First-principles data

1. TiO2 (titania) (space group P3_221), on the lattice of SnO2: DFT (PBE) lowest optical phonon at the zone centre (negative if imaginary) 88.20 cm⁻¹, mean electronic relative permittivity 3.791, long-wavelength refractive index (mean over directions) 1.947, birefringence (extraordinary less ordinary index) 0.109 [experiment: unstrained TiO2 (P42/mnm): electronic permittivity 6.34 (average over crystal directions); unstrained TiO2 (anatase, I41/amd): refractive index 2.49 (at 589 nm, bulk); unstrained TiO2 (phase not stated): size of the birefringence 0.287 (single crystal)]
2. TiSiC2 (space group P3m1), +1% biaxial strain in the (0001) plane: PBE0 calculated band gap 2.36 eV
3. ordered W0.25Mo0.75O3, nanosheet, -1% biaxial strain in its plane: DFT (PBE) (remark: doubtful) electron affinity 6.99 eV
4. Cu2STe (space group Cm): DFT-LDA density of states within about 0.4 eV of the Fermi level 0.719 states/eV per atom